We ran SCAN on Ta$_2$Ni$_4$AlGe$_5$ [I4/mmm] and found that its density of states within about 0.4 eV of the Fermi level is 0.447 states/eV per atom.

When Mg$_2$CdS$_2$Se(100) surface [Cmc2$_1$] (t$_{film}$ = 12.3 Å) is calculated with DFT-LDA, the electron affinity is 3.91 eV.

We ran HSE on the (10-10) surface of NaLi2LaP2 [P-3m1] (11.1 Å film) and found that its mean distance to the nearest neighbour is 2.574 Å and its distance between the film's outermost nuclei is 9.982 Å.

When BaAuPb$_6$ [P4/mmm] is calculated with GGA-PBEsol, the density of states within about 0.4 eV of the Fermi level is 0.413 states/eV per atom.

We ran WC on Cs4H3Br [Pmmm] and found that its computed band gap is 2.52 eV.

When Cd substituting for Hg in Ag2HgI4 [P-42m] (16.7% Cd) is calculated with HSE, the computed widest gap near the Fermi level is 2.244 eV and the computed gap between filled and empty levels is 2.244 eV. Experimentally, Ag2HgI4 (I-4) has a band gap of 2.45 eV (nanostructure, diffuse reflectance).

When YFeAl$_4$(001) surface [Pmma] (t$_{film}$ = 13.3 Å) is calculated with GGA-PBEsol, the work function is 3.69 eV.

When the Fe(Mn) defect in Al8Mn4Y [I4/mmm] (25% Fe substitution) is calculated with r²SCAN, the lattice constant a is 8.803 Å, the lattice constant c is 5.137 Å and the change in volume per atom is 6.527 %.

We ran PBEsol+DMFT on MnGa$_3$ [Fmmm] and found that its largest lasting moment of a d shell in the paramagnet is 2.774 μB and its largest instantaneous moment of a d shell is 3.128 μB.

When MgZn$_2$O$_3$(10$\bar{1}$0) surface [P$\bar{3}$m1] (t$_{film}$ = 7.8 Å) is calculated with GGA-PBEsol, the ionization potential is 6.18 eV.

We ran PET-OMat-S (machine-learned potential) on Rh$_2$NiAl(110) surface [Fm$\bar{3}$m] (t$_{film}$ = 8.3 Å) and found that its surface energy is 1.91 J/m2.

We ran GGA-PBEsol on a neutral Ba vacancy in Ba2AuO2Cl [R-3m] (42-atom cell, from the pure elements) and found that its formation energy is 7.03 eV.

When a barium-for-strontium substitution (Ba$_\text{Sr}$) in Sr$_2$TiRuO$_6$ [Fm$\bar{3}$m] (sublattice concentration 1/8) is calculated with r²SCAN, the lattice constant a is 7.852 Å, the mean distance from the doped site to its 12 nearest neighbours is 2.814 Å and the change in volume per atom is 0.791 %.

When YScS$_3$ [Cmcm] is calculated with GGA-PBEsol, the volume is 20.0 Å³/atom.

We ran HISS on ScAu$_2$Zn(110) surface [Fm$\bar{3}$m] (t$_{film}$ = 4.6 Å) and found that its computed band gap is 0.00 eV.

When a platinum-for-nickel substitution (Pt$_\text{Ni}$) in NiRhF$_6$ [R$\bar{3}$] (sublattice concentration 1/4) is calculated with r²SCAN+rVV10, the net spin moment of the cell is 8 μB and the largest spin moment on one atom is 1.821 μB.

We ran HSE on a tungsten-for-titanium substitution (W$_\text{Ti}$) (site 5 of 5) in Hf$_2$ZrTi$_5$N$_8$ [R3m] (x_W = 20%) and found that its density of states within about 0.4 eV of the Fermi level is 0.308 states/eV per atom.

When MoNiGe [Pnma] is calculated with GGA-PBEsol, the computed band gap is 0.00 eV.

When a freestanding sheet of TlCuSe [P4/nmm] (2 ML) is calculated with HSE12s, the computed band gap is 0.79 eV. When TlCuSe (P4/nmm) is measured, the band gap is 0.56 eV (polycrystal, doped, Arrhenius fit of Hall carrier density).

When Au$_5$Ag$_2$ [C2/c] is calculated with BLYP, the density of states within about 0.4 eV of the Fermi level is 0.259 states/eV per atom.

We ran DFT-LDA on Au$_4$Ag$_3$Sn$_2$(110) surface [C2/m] (t$_{film}$ = 7.7 Å) (remark: doubtful: it includes the strain energy of another functional's geometry) and found that its surface energy is 1.00 J/m2.

We ran HSE on a tellurium-for-indium substitution (Te$_\text{In}$) in CuAu-ordered copper indium disulfide (sublattice concentration 1/8) (remark: doubtful: it includes the strain energy of another functional's geometry) and found that its substitution energy is 3.71 eV.

When CaZnGe(11$\bar{2}$0) surface [P6$_3$/mmc] (t$_{film}$ = 8.5 Å) is calculated with HSE12, the electron affinity is 3.08 eV.

When ordered ZnS$_{0.25}$Se$_{0.75}$(11$\bar{2}$0) surface [P3m1] (t$_{film}$ = 5.9 Å) is calculated with PBEsol+D3(BJ), the computed band gap is 2.65 eV.